DFT results

[GGA-PBEsol] baddeleyite-type NNbO, (001) facet, 7.6 Å slab: VBM depth below vacuum = 6.88 eV
[GGA-PBEsol] TaV4 (space group C2/m): density of electronic states g(E) within roughly 0.2 eV on either side of the Fermi level = 1.631 states/eV per atom
[GGA-PBEsol] body-centered cubic tungsten: density of electronic states g(E) within roughly 0.4 eV on either side of the Fermi level = 0.483 states/eV per atom, directionally averaged bare plasma frequency = 7.763 eV, ρ × λ (directional average) = 7.947 10⁻¹⁶ Ω m² [measured: plasma energy = 6.41 eV (Drude fit by eye to infrared optical constants); W (Im-3m): product of resistivity and mean free path = 10.1 10⁻¹⁶ Ω m² (film, by Fuchs' model, Fuchs-Sondheimer fit of resistivity against thickness)]
[r²SCAN] scheelite-type thorium germanate: formation energy per atom = -3.02 eV atom⁻¹
[GFN1-xTB (tight binding)] NbS8TaW2 (space group Pmm2): density of electronic states g(E) within roughly 0.4 eV on either side of the Fermi level = 0.448 states/eV per atom
[r²SCAN] Ag4In (space group P-6m2): density of electronic states g(E) within roughly 0.4 eV on either side of the Fermi level = 0.240 states/eV per atom
[MACE-MPA-0 (machine-learned potential)] α-Ga2O3 (space group R-3c), (0001) surface, 9.0 Å film: surface energy = 0.98 J/m^2
[r²SCAN] HfMoN2 (space group P-6m2): cell parameter a = 2.947 Å, cell parameter along the c axis = 5.798 Å, theoretical density = 11.52 g/cm³, average nearest-neighbor distance = 2.202 Å, closest atom–atom distance = 2.167 Å
[PBE+D3] Cl3K2Rb (space group I4/mmm): calculated VBM–CBM gap = 5.14 eV
[HSE06@PBE] AlInN2 (space group P3m1): calculated widest band gap in the vicinity of the Fermi level = 1.941 eV, calculated ε(lowest unoccupied) − ε(highest occupied) = 1.941 eV [measured: Al0.5In0.5N (alloy, wurtzite, P63mc): optical gap = 2.56 eV (film, sputtered on sapphire, degenerate n-type 10^20-10^21 cm-3, Burstein-Moss shifted)]
[HSE06+D3(BJ)-ATM] AlIn2N4Sc (space group P-42m): calculated widest band gap in the vicinity of the Fermi level = 2.442 eV, calculated ε(lowest unoccupied) − ε(highest occupied) = 2.442 eV
[LDA] GeSiTa (space group Fdd2): density of electronic states g(E) within roughly 0.2 eV on either side of the Fermi level = 0.353 states/eV per atom
[GGA-PBEsol] CGe2Si (space group P3m1), (11-20) facet, 7.0 Å slab: calculated minimum vertical band gap = 0.435 eV
[r²SCAN] Au2Ga2In (space group P63/mmc), point defect B(i) (q = 0), 30-site supercell: maximum atomic displacement in the host lattice = 0.732 Å
[PBE+D3(BJ)] InGaS2 (space group P63mc), sheet, 3 layers (remark: doubtful): conduction band minimum below the vacuum level = 5.21 eV
[r2SCAN+D3(BJ)] Pt2SSe2Te (space group P3m1), point defect Va(Pt) (q = 0) (next to 6 Se), 24-site supercell: average outward displacement of the defect's nearest neighbors = -0.005 Å, maximum atomic displacement in the host lattice = 0.451 Å
[revPBE] Al3As2InSb2 (space group Cmm2): reciprocal of the direction-averaged inverse hole effective mass = 0.146 m0
[HSEsol] RbAuIBr2 (space group P-1) (remark: doubtful: it includes the strain energy of another functional's geometry): energy of mixing ΔE_mix (reference states: RbAuI3 and RbAuBr3, both in space group C2/m) = 0.693 meV/atom
[PET-OMAD-S+D3(BJ) (machine-learned potential)] Cd5Mg3S8 (space group Pm): Debye temperature from elastic wave velocities = 232.0 K
[MACE-MPA-0 (machine-learned potential)] aluminium sulfide (space group R-3c): volume per atom = 17.6 Å³/atom
[r²SCAN] lautite (CuAsS) (space group Pnma), (001) surface, 5.4 Å film (remark: doubtful: it includes the strain energy of another functional's geometry): surface energy = 0.94 J/m^2
[AM05] Ca2PI (space group R-3m), (11-20) surface, 17.2 Å film: conduction band minimum below the vacuum level = 1.89 eV
[GGA-PBEsol] B2Ir3La (space group P6/mmm): density of electronic states g(E) within roughly 0.4 eV on either side of the Fermi level = 0.386 states/eV per atom
[GGA-PBE] TlTaS3 (space group Pnma): formation energy per atom = -0.80 eV atom⁻¹